DFT results

BLYP predicts that Ba2EuSbO6 (Fm-3m) has a magnetic moment of 0.60 μB per atom.

r2SCAN+D4 gives inverse Heusler CoFe2Si (F-43m) a magnetic moment of 1.30 μB per atom. In the lab, CoFe2Si (F-43m) shows a saturation moment per atom of 1.3 μB (polycrystal, 1.8 K, SQUID magnetometry).

r2SCAN gives L21 InMnCu2 a magnetic moment of 1.01 μB per atom. In the lab, it shows a saturation moment per atom of 0.988 μB (L2_1).

r2SCAN-L gives FeB-type titanium monoboride a magnetic moment of 0.00 μB per atom.

PBE+D3 gives Na2MnGe2Se6 (I4/mcm) (remark: D3 may have made this false; in its own antiferromagnetic order) a magnetic moment of 0.00 μB per atom.

PBEsol gives CrF2 (P21/c) (remark: in its own antiferromagnetic order) a magnetic moment of 0.00 μB per atom.

BEEF-vdW gives B2 IrSc (Pm-3m) a magnetic moment of 0.00 μB per atom.

PBEsol gives Fe3Y (R-3m) a magnetic moment of 1.22 μB per atom. Experimentally, Fe3Y (R-3m) has a saturation moment per atom of 1.25 μB.

RPBE gives Mn3B4 (Immm) a magnetic moment of 0.32 μB per atom.

r2SCAN0 predicts that rock-salt europium monotelluride (remark: in its own antiferromagnetic order) has a magnetic moment of 0.00 μB per atom.

r2SCAN+D4 gives IrEuGe3 (I4mm) (remark: in its own antiferromagnetic order) a magnetic moment of 0.00 μB per atom. Measurements on IrEuGe3 (I4mm) find a saturation moment per atom of 1.4 μB (single crystal, in a saturating field, high-field magnetization).

LDA predicts that L12 Pd3Fe has a magnetic moment of 1.05 μB per atom. Experimentally, it has a saturation moment per atom of 1 μB (Cu3Au type, approximate value).